| Compound | Space group | Method | Remark | Volume [Å³/atom] | measured |
|---|---|---|---|---|---|
| AgCrTe2 | P-3m1 | DFT-PBEsol | - | 22.8 | - |
| macedonite (lead titanate) | - | PET-OMat-S+D3(BJ) (machine-learned potential) | - | 12.9 | volume 12.68 Å³/atom (298 K, diffraction) |
| triclinic PdPtSe2S2 | P-1, No. 2 | rev-vdW-DF2 | - | 21.1 | - |
| monoclinic magnesium metavanadate (MgV2O6) | C2/m, No. 12 | DFT (LDA) | - | 10.5 | volume 11.28 Å³/atom (diffraction) |
| monoclinic SnSi5 | P2/m, No. 10 | DFT (r2SCAN) | - | 22.2 | - |
| cubic zirconium nitride | - | DFT-PBE | - | 12.3 | volume 11.99 Å³/atom (diffraction) |
| orthorhombic SnWO5 | Pmc21, No. 26 | PET-OMAD-S (machine-learned potential) | - | 15.8 | - |
| monoclinic Hf3SnSe2S6 | C2/m, No. 12 | MACE-MPA-0+D3(BJ) (machine-learned potential) | - | 22.6 | - |
| monoclinic Ga2Al2NAs2P | Pm, No. 6 | GFN1-xTB (tight binding) | - | 19.9 | - |
| MgCdSn2O6 | R3 | DFT-PBEsol | - | 12.0 | - |
| germanium-IV | - | SevenNet-0 (machine-learned potential) | - | 21.9 | Ge (Fd-3m): volume 22.64 Å³/atom (298 K, diffraction) |
| rhombohedral MgZnO2 | R-3m, No. 166 | DFT-PBEsol | - | 9.5 | - |
| tetragonal CoAgAl2 | P4/mmm, No. 123 | PET-OMat-S (machine-learned potential) | - | 14.1 | - |
| galena (PbS) | Fm-3m | DFT-PBEsol | - | 26.4 | volume 26.06 Å³/atom (250 K, diffraction) |
| orthorhombic TiMoP2 | Imm2, No. 44 | SevenNet-l3i5 (machine-learned potential) | - | 14.9 | - |
| tetragonal Li2AgF6 | P42/mnm, No. 136 | DFT-PBEsol | - | 11.2 | - |
| orthorhombic antimony telluride (Sb2Te3) | Pnma, No. 62 | PBE+D3(BJ) | - | 31.7 | Sb2Te3 (R-3m): volume 31.24 Å³/atom (diffraction) |
| In3Al2P2As3 | Cm | PET-OMAD-S (machine-learned potential) | - | 24.9 | - |
| monoclinic Ge4Se3S | Pm, No. 6 | rev-vdW-DF2 | - | 22.8 | - |
| monoclinic In2GaAl3P3As3 | Cm, No. 8 | PET-OMAD-S (machine-learned potential) | - | 23.2 | - |
| trigonal CrWN2 | P-3m1, No. 164 | DFT (r2SCAN) | - | 9.1 | - |
| InSn | C2/m | PET-OMat-S (machine-learned potential) | - | 27.9 | - |
| orthorhombic BaFe2OS2 | Pmmn, No. 59 | DFT-PBEsol | - | 19.7 | - |
| zinc-blende indium nitride | - | DFT (r2SCAN) | - | 15.7 | InN (P63mc): volume 15.39 Å³/atom (diffraction) |
| TaNbC2 | P-6m2 | DFT-PBE | - | 11.2 | - |
| rhombohedral NaSn2As2 | R-3m, No. 166 | CHGNet 0.3.0 (machine-learned potential) | doubtful: it relaxed to a cell whose proportions differ from the given one's by over 8% | 26.3 | volume 25.55 Å³/atom (diffraction) |
| Sr2TiSnO6 | P4mm | MACE-MPA-0 (machine-learned potential) | - | 13.1 | - |
| Cu3Au-type ScPt3 | - | CHGNet 0.3.0 (machine-learned potential) | - | 16.3 | volume 15.50 Å³/atom (diffraction) |
| hexagonal AuCuSn2 | P-6m2, No. 187 | PET-OMat-S (machine-learned potential) | - | 21.6 | - |
| monoclinic Ga3AlN4 | Pm, No. 6 | DFT (LDA) | - | 11.0 | - |
| theta-tantalum nitride | P-6m2, No. 187 | DFT-PBEsol | - | 10.6 | volume 10.78 Å³/atom (diffraction) |
| K2TaAsO6 | Fm-3m | MACE-MPA-0 (machine-learned potential) | - | 11.9 | - |